| crystal | symmetry | theory | remark | result | experiment |
|---|---|---|---|---|---|
| CeMoN3 | R-3c | DFT-r2SCAN | the magnetic order is undecided | magnetization M 0.1 μB/atom | - |
| HgAuTeCl | P21/m | DFT-HSE06 | - | calculated E_gap 1.2 eV | - |
| NiPt5Be | P4/mmm | DFT-r2SCAN | - | calculated density 17.61 g cm⁻³; energy relative to the most stable decomposition products 104 meV per atom; crystal binding energy relative to isolated atoms 5.47 eV atom⁻¹; density of states at the Fermi level 0.98 per eV per atom | - |
| Sr6N3ICl2 | P-3m1 | DFT-r2SCAN | - | magnetization M 0.0 μB/atom | - |
| La4CuFe3O12 | P-1 | PBE+U | - | volume 12 Å³ per atom | - |
| CsRbMgFeF6 | I-4m2 | DFT-r2SCAN | - | magnetization M 0.0 μB/atom | - |
| PbB2O3F2 | P31m | DFT-PBE | - | magnetization M 0.0 μB/atom | - |
| PdCrCl6 | P2/c | r2SCAN+U | the magnetic order is undecided | largest local moment 2.75 Bohr magnetons; magnetization 0.00 T; min(E_non-FM) − EFM -11 meV per magnetic atom | - |
| Ba2ReO4 | I4/mmm | DFT-HSE06 | - | magnetization M 0.0 μB/atom | - |
| VNiP | P4/nmm | DFT-r2SCAN | - | volume 12 Å³ per atom | - |
| acanthite silver sulphide | - | DFT-PBEsol | - | volume 19 Å³ per atom | volume 18.95 Å³/atom (diffraction) |
| SrNi2Si2 | I4/mmm | DFT-r2SCAN | - | calculated E_gap 0.0 eV | - |